Computed values

Pt2S2SeTe in P21/m / rMS-RPBEl (remark: doubtful: the gap is so narrow that the bands may be crossed or inverted) / calculated band gap: 0.1 eV
CuAl2-type Sn2Fe, ε_biax = -2.4% in the (001) plane / WC / calculated band gap: 0.0 eV
Zn2HgCdS4 in Aem2 / r2SCAN meta-GGA / calculated band gap: 1.4 eV
B2 RuTi in Pm-3m / mBEEF / calculated band gap: 0.0 eV [measured: band gap 0 eV (B2, a metal, no gap)]
LiPt2 in Fd-3m / DFT-LDA / calculated band gap: 0.0 eV
NiAs-type TiSe in P63/mmc / BEEF-vdW / calculated band gap: 0.0 eV
Ba2TlSbO6 in P4/mmm, P4/mmm order with 67% unlike pairs / HSE06 hybrid DFT (remark: doubtful) / calculated band gap: 0.5 eV
Zr2Ni12Si7 in P-3, -3.6% biaxial strain in the (11-20) plane, other dimensions held / HSEsol / calculated band gap: 0.0 eV
AlAgBa2 in R3m / DFT (PBEsol) / calculated band gap: 0.0 eV
AlGa2Co6 in C2/m / HSE06 hybrid DFT / calculated band gap: 0.0 eV
Hg3PbS4 in P-43m / HISS / calculated band gap: 1.4 eV
Cd3Zn2Se4Te in R3m / HISS+SOC / calculated band gap: 0.7 eV
BaSe in P63/mmc / HSE06 hybrid DFT / calculated band gap: 2.5 eV [measured: BaSe (NaCl structure, Fm-3m): band gap 3.42 eV (2 K, indirect, X-Gamma)]
Cu4Y2As5 in I4/mmm, uniaxially strained by +1.6% along [110], zero transverse strain / DFT (PBEsol) / calculated band gap: 0.0 eV
Al4SnSe8 in R3m / DFT (PBEsol) / calculated band gap: 0.0 eV
AlIn2BN4 in Amm2 / TPSS / calculated band gap: 0.4 eV
LaMg2As2 in P-3m1 / DFT (PBEsol) / calculated band gap: 0.0 eV
La4O3 in I4/mmm, ε_biax = +1% in the (001) plane / HSE06 hybrid DFT / calculated band gap: 0.0 eV
Fe2YC6 in P6/mmm, at the lattice parameters of YFe2O6 / optB88-vdW+U+SOC / calculated band gap: 0.0 eV
enargite-type Cu3PSe4 / HSE06 hybrid DFT (remark: doubtful: the result may owe much to the strain of another method's geometry) / calculated band gap: 1.1 eV [measured: optical gap 1.4 eV (at room temperature, by diffuse reflectance, on a powder)]
L10 MnGa in P4/mmm, +2% uniaxial strain along [110] / r2SCAN meta-GGA (remark: not the ground state) / calculated band gap: 0.0 eV
Rh2MnS4 in Fd-3m / evGW0@r2SCAN / calculated band gap: 1.4 eV
Y2ZnSnO6 in C2/m, at 7.5 GPa / r2SCAN meta-GGA / calculated band gap: 3.6 eV
Cs3RbPd2H4 in Amm2 / DFT (PBEsol) / calculated band gap: 1.1 eV